First-principles data

Formula	Symmetry	Case	experiment	Method	Remark	Volume [Å³/atom]
HfNb$_2$Si$_2$C$_5$	R3m	-3% biaxial strain in the (0001) plane	-	PET-OMAD-S (machine-learned potential)	-	12.4
CsTl$_2$NbTe$_4$	I$\bar{4}$2m	-	-	PBEsol	-	37.6
V$_2$MoSe$_4$Te$_2$	P$\bar{6}$m2	-	-	r²SCAN+rVV10	-	23.0
WCu$_7$	Fm$\bar{3}$m	-	-	MACE-MPA-0 (machine-learned potential)	-	12.6
SiGe$_7$	P$\bar{4}$m2	-	-	AM05	-	22.7
AlW$_4$Mo$_5$	P4/mmm	-	-	MACE-MPA-0 (machine-learned potential)	-	15.7
MnCu4Cd5	P4/mmm	-	-	PBEsol	-	15.7
beryllium silicon nitride	P3m1	-	BeSiN2 (Pna21): volume = 8.36 Å³/atom (diffraction)	PBEsol	-	8.5
LuIrAl	P$\bar{6}$2m	-	-	SevenNet-l3i5 (machine-learned potential)	doubtful: it relaxed to a cell whose proportions differ from the given one's by over 8%	18.6
Mn4HgGaC2	P-6m2	spins ferromagnetic	-	PBEsol	-	11.5
SiSb$_4$Te$_7$	P$\bar{3}$m1	-	-	rev-vdW-DF2	-	31.2
Ag$_2$CdSnSe$_2$Te$_2$	C2	-	-	r²SCANh	-	30.7